Calculated properties

A15 V3Pd in Pm-3n
functional: r2SCAN
cell volume per atom: 13.8 Å^3/atom
measured: volume = 13.96 Å³/atom (diffraction)

hexagonal AlTi<sub>4</sub>N<sub>3</sub> in P6<sub>3</sub>/mmc, no. 194
functional: r2SCAN
modulus of elasticity in shear: 163.8 GPa
modulus of elasticity: 391 GPa
measured: shear modulus = 127 GPa (polycrystal, under 1 vol% TiN), Young's modulus = 310 GPa (polycrystal, under 1 vol% TiN)